Computed values

Crystal	Symmetry	Case	Method	Remark	Energy of formation [eV/atom]	lab value
NaTaO3	Fd-3m	-	DFT-PBEsol	-	-2.63	NaTaO3 (orthorhombic perovskite, Pnma): formation enthalpy -1378 kJ/mol, or -2.856 eV/atom (powder, 298 K, oxide melt solution calorimetry with thermochemical cycle)
SiS2	P63/mmc	-	HSE06+D3(BJ)	doubtful: it includes the strain energy of another functional's geometry	-0.30	SiS2 (Ibam): formation enthalpy -250.6 kJ/mol (298 K)
Mn2Pb	P-62m	-	SCAN+rVV10	doubtful: it includes the strain energy of another functional's geometry	0.34	-
In2Al5P7	R3m	-	DFT-PBEsol	-	-0.45	-
In5N2As2Sb	R3m	-	DFT-r2SCAN	-	0.03	-
Sc4SeSTe4	Pm	-	r2SCAN+rVV10	doubtful: it includes the strain energy of another functional's geometry	-1.59	-
Ag3PO4	P-43m	-	RPA@r2SCAN	-	-1.16	Ag3PO4 (P-43n): formation enthalpy -988.31 kJ/mol, or -1.2804 eV/atom
Al3As2Se	P-3m1	-	DFT-HSE06	doubtful: it includes the strain energy of another functional's geometry	-0.44	-
MgNi2Ga	P42/mmc	-	DFT-r2SCAN	-	-0.28	-
Cu2Pb2PBi3	C2	-	SOGGA	doubtful: it includes the strain energy of another functional's geometry	0.26	-
Lu2Fe2O3Se2	I4/mmm	-	DFT-r2SCAN	doubtful	-2.16	-
ScIrRh2	P4/mmm	-	DFT-PBEsol	-	-0.59	-
6H-BaRuO3	P63/mmc	-	BEEF-vdW	doubtful: it includes the strain energy of another functional's geometry	-1.85	-
Cu2BaNb2O7	I4/mmm	-	DFT (LDA)	-	-2.49	-
Sr2Ni2As2N	C2/m	-	DFT-r2SCAN	-	-0.77	-
Ag2Pt2Ga	Immm	-	PET-MAD-S 1.6 (machine-learned potential)	-	-0.21	-
Ti3Ta2AlC2	P3m1	-	DFT-r2SCAN	-	-0.60	-
LiLaTi2O6	Amm2	-	DFT-PBEsol	-	-3.15	-
Au2CoGeS4	Pmn21	FM	DFT-PBEsol	-	-0.11	-
RbNaRhF6	P312	-	DFT (LDA)	-	-2.41	-
MgZn2Cl6	C2/m	-	rVV10	-	-1.55	-
Hf2Sn3S4Se6	P3m1	-	HSE06+D3(BJ)	doubtful: it includes the strain energy of another functional's geometry	-0.96	-
Ga4Al2N5P	Cm	-	BLYP	doubtful: it includes the strain energy of another functional's geometry	-0.68	-
CaIrAu	Imma	-	PET-OMat-S (machine-learned potential)	-	-0.48	-
Pt2ZnGa2	P-3m1	-	DFT-HSE06	-	-0.72	-
Ru5CoNi	R3m	-	PET-OMat-S (machine-learned potential)	-	0.15	-
NiCu2In3	P3m1	-	DFT-PBEsol	-	0.21	-
FeCo2Zn	Fm-3m	-	BEEF-vdW	-	-0.04	-
CoFePdNi	P2/m	-	DFT-r2SCAN	doubtful: the cell isn't fully relaxed	-0.03	-
Sc2CuC2	C2/m	-	PET-OMat-S (machine-learned potential)	doubtful: it relaxed to a cell whose proportions differ from the given one's by over 8%	-0.17	-
Sb2MoO6	Aea2	-	DFT-PBEsol	-	-1.65	-
Pt5Cu	Cmmm	-	rVV10	doubtful: it includes the strain energy of another functional's geometry	-0.05	-